First-principles data

crystal; symmetry; system; method; result; experiment
ordered IrAuGa₁.₅Al₁.₅; #6; -0.8% strain applied along the [001] axis; DFT-LDA; "lattice constant a 5.187 Å; lattice constant b 4.242 Å; lattice constant c 7.294 Å; density 11.06 g/cm³; mean distance to the nearest neighbour 2.507 Å; shortest distance from Au to its first shell of neighbours 2.474 Å"; -
magnesium manganese oxide (MgMn₂O₄); #70; -; PBE+U; "lattice constant a 8.172 Å; lattice constant b 8.235 Å; lattice constant c 9.425 Å"; -
Er₄CrGa₁₂ intermetallic; #229; -; DFT (PBE); lattice constant a 8.587 Å; -
Sc5In2N7; Immm; -0.8% uniaxial strain along [100]; DFT (PBEsol); "lattice constant a 3.186 Å; lattice constant b 4.542 Å; lattice constant c 22.35 Å; density 5.674 g/cm³; mean distance to the nearest neighbour 2.225 Å; shortest distance from Sc to its first shell of neighbours 2.189 Å"; -
ordered SrZr₀.₅Ti₀.₅O₃; #25; under an applied pressure of 6 GPa; DFT (r2SCAN); "lattice constant a 4.000 Å; lattice constant b 7.926 Å; lattice constant c 4.043 Å; density 5.315 g/cm³; mean distance to the nearest neighbour 2.087 Å; shortest distance from Sr to its first shell of neighbours 2.690 Å"; -
TiHfSiN; R3m; -; DFT (PBEsol); "lattice constant a 3.075 Å; lattice constant c 19.80 Å; density 8.247 g/cm³; mean distance to the nearest neighbour 2.267 Å"; -
Ge4SSe3; Pm; +1.2% uniaxial strain along [100]; rVV10; "lattice constant a 4.562 Å; lattice constant b 3.870 Å; lattice constant c 11.10 Å; density 4.740 g/cm³; mean distance to the nearest neighbour 2.566 Å; shortest distance from Se to its first shell of neighbours 2.614 Å"; -
niobium tungsten molybdenum selenide (NbW₂MoSe₈); #25; -; r²SCAN+D3(BJ); "lattice constant a 3.342 Å; lattice constant b 12.92 Å; lattice constant c 5.787 Å; density 7.895 g/cm³; mean distance to the nearest neighbour 2.535 Å; shortest distance from W to its first shell of neighbours 2.522 Å"; -
příbramite (CuSbSe₂); #62; biaxially strained by +2.4% in the (010) plane; DFT (PBE); "lattice constant a 6.620 Å; lattice constant b 3.994 Å; lattice constant c 15.38 Å; density 5.605 g/cm³; mean distance to the nearest neighbour 2.493 Å; shortest distance from Se to its first shell of neighbours 2.439 Å"; -
CuIn2GeO6; P-6m2; -2.4% biaxial strain in the (0001) plane; DFT (r2SCAN); "lattice constant a 3.354 Å; lattice constant c 11.79 Å; density 6.676 g/cm³; mean distance to the nearest neighbour 1.948 Å; shortest distance from O to its first shell of neighbours 1.827 Å; longest distance from O to its first shell of neighbours 2.091 Å"; -
CrLaAsS; #129; -; DFT (PBEsol); "lattice constant a 4.529 Å; lattice constant c 8.505 Å; density 5.671 g/cm³; mean distance to the nearest neighbour 2.619 Å"; -
body-centered cubic Mo; -; under an applied pressure of 12 GPa; DFT (PBEsol); "lattice constant a 3.091 Å; density 10.79 g/cm³; mean distance to the nearest neighbour 2.677 Å; shortest distance from Mo to its first shell of neighbours 2.677 Å; longest distance from Mo to its first shell of neighbours 2.677 Å; change in volume -3.852 %"; "Mo (Im-3m) at ambient pressure: density = 10.28 g/cm³; Mo (body-centred cubic, Im-3m) at ambient pressure: a = 3.147 Å"
double perovskite AgK₂SbCl₆; -; -; DFT (r2SCAN); "lattice constant a 10.57 Å; density 2.925 g/cm³; mean distance to the nearest neighbour 2.856 Å"; -
lead niobium tin oxide (Pb₂NbSnO₆); #123; under an applied pressure of 12 GPa; DFT (PBEsol); "lattice constant a 5.638 Å; lattice constant c 3.982 Å; density 9.472 g/cm³; mean distance to the nearest neighbour 2.145 Å; mean distance from the Pb site to its 12 nearest neighbours 2.818 Å"; -
α-Al; -; -; DFT (PBE); "lattice constant a 4.038 Å; density 2.722 g/cm³; mean distance to the nearest neighbour 2.855 Å; shortest distance from Al to its first shell of neighbours 2.855 Å; longest distance from Al to its first shell of neighbours 2.855 Å"; a = 4.049 Å (cubic), density = 2.7 g/cm³ (fcc)
Ta2WS6; Cm; -1% biaxial strain in the (001) plane; PBE+D3(BJ); "lattice constant a 5.584 Å; lattice constant b 9.672 Å; lattice constant c 6.228 Å; density 7.638 g/cm³; mean distance to the nearest neighbour 2.422 Å; shortest distance from S to its first shell of neighbours 2.413 Å"; -
ordered YSc₀.₅In₀.₅N₂; #160; biaxially strained by -1.2% in the (112̄0) plane; DFT (PBEsol); "lattice constant a 3.328 Å; lattice constant c 31.84 Å; density 6.357 g/cm³; mean distance to the nearest neighbour 2.307 Å; shortest distance from N to its first shell of neighbours 2.242 Å; longest distance from N to its first shell of neighbours 2.407 Å"; -
Zn₆P₃BrCl₂; #157; -; PBE+D3(BJ); "lattice constant a 6.863 Å; lattice constant c 6.653 Å; density 3.892 g/cm³; mean distance to the nearest neighbour 2.346 Å"; -
ordered Sn₀.₅Ge₀.₅N; #122; under an applied pressure of 8 GPa; DFT (r2SCAN); "lattice constant a 5.514 Å; lattice constant c 7.107 Å; density 6.743 g/cm³; mean distance to the nearest neighbour 2.015 Å; shortest distance from Ge to its first shell of neighbours 1.849 Å; longest distance from Ge to its first shell of neighbours 1.849 Å"; -
hexagonal MnTmO₃; #185; -; PBE+U; "lattice constant a 6.128 Å; lattice constant c 11.47 Å"; a = 6.062, c = 11.4 Å (hexagonal)
NaLaTi2O6; P4/mmm; -; DFT (PBEsol); "lattice constant a 3.849 Å; lattice constant c 7.789 Å; density 5.090 g/cm³; mean distance to the nearest neighbour 2.075 Å"; -
GeSi2O6; C222; +1.6% uniaxial strain along [001]; DFT (PBEsol); "lattice constant a 5.142 Å; lattice constant b 9.009 Å; lattice constant c 5.786 Å; density 2.785 g/cm³; mean distance to the nearest neighbour 1.641 Å; mean transverse strain -0.704 %"; -
chromium nitride (CrN); #139; +2% strain applied along the [001] axis; DFT (PBEsol); "lattice constant a 2.877 Å; lattice constant c 4.141 Å; density 6.398 g/cm³; mean distance to the nearest neighbour 2.034 Å; shortest distance from Cr to its first shell of neighbours 2.034 Å; longest distance from Cr to its first shell of neighbours 2.070 Å"; unstrained CrN (B1, Fm-3m): density = 6.1 g/cm³ (X-ray density)
CoBiO₂S; #25; -; rev-vdW-DF2; "lattice constant a 3.583 Å; lattice constant b 4.248 Å; lattice constant c 4.903 Å; density 7.388 g/cm³; mean distance to the nearest neighbour 2.053 Å; shortest distance from Bi to its first shell of neighbours 2.509 Å"; -